DFT results

| Formula | Symmetry | Functional | V/N [A^3/atom] | observed |
|---|---|---|---|---|
| monoclinic Al2Si2O7 | C2/c, monoclinic | DFT (PBEsol) | 10.6 | - |
| orthorhombic W2MoO9 | Cmmm, orthorhombic | DFT (PBEsol) | 15.0 | - |
| rhombohedral PbSiGe3C5 | R3m, rhombohedral | PET-OMat-S (machine-learned potential) | 13.1 | - |
| cubic ordered Si0.125Ge0.875 | P-43m, cubic | GFN1-xTB (tight binding) | 24.0 | - |
| monoclinic Hf2ZrTiS8 | P2/m, monoclinic | PBE+D3(BJ) | 20.8 | - |
| orthorhombic distrontium silicide | - | PET-OMAD-S (machine-learned potential) | 31.9 | volume = 33.35 Å³/atom (diffraction) |
| trigonal SnHf2TiO8 | P3m1, trigonal | DFT (PBEsol) | 28.1 | - |
| Au6AsPS6 | R3 | DFT (PBEsol) | 20.5 | - |